Simulation summary

Within GW (G0W0 from PBE), zinc-blende AlP (space group F-43m) (+1.12% shear strain between [110] and [001]) is found to have a calculated band gap of 2.2 eV. When unstrained AlP (F-43m) is measured, the band gap is 2.5 eV (4 K, excitonic edge of the indirect gap).
wurtzite magnesium telluride (pressurized to 3 GPa) was studied in DFT-LDA, where its calculated band gap equals 2.6 eV. Measurements on MgTe (β, wurtzite, P63mc) at ambient pressure find a band gap of 3.49 eV (direct).
NbMo3S8 (space group Pmm2) (+4.5% shear strain between [100] and [001]) was studied in DFT-LDA, where its calculated band gap equals 0.0 eV.
BaTiO3 (space group Amm2) (+1% uniaxial strain along [010]) was studied in GW (G0W0 from PBE), where its calculated band gap equals 4.2 eV. Measurements on unstrained BaTiO3 (tetragonal, P4mm) find a band gap of 3.26 eV (298 K).